First-principles data

Compound; Symmetry; System; Theory; Remark; Average volume per atom [Å³ per atom]; expt.
Pt3TaSe8; C2/m, no. 12; under uniaxial strain of +1.6% in the [001] direction; r2SCAN+D3(BJ); -; 22.2; -
W2RuCo2Si4; P3m1; -; DFT (r2SCAN); -; 14.4; -
WMoSi4; P4/nmm, no. 129; +2% (001) biaxial strain; TM; -; 13.7; -
NiTiSb2O8; Cmmm; -; DFT (PBEsol); -; 11.0; -
SnCd2GeAs4; Aem2, no. 39; -; DFT (r2SCAN); -; 27.1; -
Rh; R-3m, no. 166; -; MACE-MPA-0 (machine-learned potential); -; 14.1; Rh (Fm-3m): volume = 13.75 Å³/atom (diffraction)
PdNiZr2; Pmc21, no. 26; -; hybrid DFT (HSE06); -; 17.8; -
Cu2PbSr3O6; P1, no. 1; C2 atomic arrangement; DFT (PBEsol); -; 14.3; -
CoPt2W; Cmcm, no. 63; under 6 GPa; EAM (force field); -; 14.2; -
Sn3Ca2O8; C2/m, no. 12; -; SevenNet-l3i5 (machine-learned potential); -; 14.4; -
Bi2Ba2O5; Ima2, no. 46; -4.5% (001) biaxial strain; hybrid DFT (HSE06); -; 18.7; -
V2Sn2SSe7; P3m1, no. 156; -; r2SCAN+D3(BJ); -; 22.3; -
Hf4TeSe3; C2; -0.8% biaxial strain in the (010) plane; DFT (PBEsol); -; 19.7; -
Ag5Al2; I4/mmm; at 5 GPa; hybrid DFT (HSE06); -; 16.0; -
SrPdNiZn5; Imm2; -; PET-OMat-S (machine-learned potential); -; 18.4; -
C18H22P2O4; P-1; -; HSE06+D3; -; 10.0; -
Bi2Sb2Te3S3; Pm, no. 6; -; HSE06+D3; -; 30.0; -
PtLaSbO6; P312, no. 149; -; SevenNet-0 (machine-learned potential); -; 14.4; -
Ti2TaSiC4; P3m1, no. 156; -4.5% (10-10) biaxial strain; r2SCAN+rVV10; -; 12.0; -
Y4NO3; Pm-3m, no. 221; -; SevenNet-l3i5 (machine-learned potential); -; 14.3; -
thoreaulite (SnTa2O6); -; -; DFT (PBEsol); -; 12.9; SnTa2O6 (Cc): volume = 12.85 Å³/atom (diffraction)
Au2Ni6La4SiGe7; I-42m, no. 121; +2% (001) biaxial strain; hybrid DFT (HSE06); -; 18.1; -
NiPdCo2Fe4; P4mm, no. 99; under 4 GPa; DFT (PBEsol); -; 11.3; -
Pd5CuAg4; P4/mmm; -; DFT (r2SCAN); -; 15.5; -
LiSrP; P63/mmc, no. 194; -; WC; -; 21.8; -
CrV2WN4; P-6m2; -1.5% uniaxial strain along [0001]; DFT (PBEsol); -; 8.6; -
Al9Cu4Ni2; P-3m1, no. 164; under 20 GPa; DFT (PBEsol); -; 12.6; -
Bi3FeRh4La2; P-4m2, no. 115; -; AM05; not the ground state; 21.4; -
Ga5AlN5As; P3m1, no. 156; under 3 GPa; r2SCAN+rVV10; -; 12.6; -
Cu2SrSe4; I41/a, no. 88; -; DFT (PBEsol); -; 23.9; -
InNi5; P-62m; -; MACE-MPA-0 (machine-learned potential); -; 12.4; -
BiAlO3; C2/m, no. 12; +2% (001) biaxial strain; PET-OMat-S+D3(BJ) (machine-learned potential); -; 12.4; -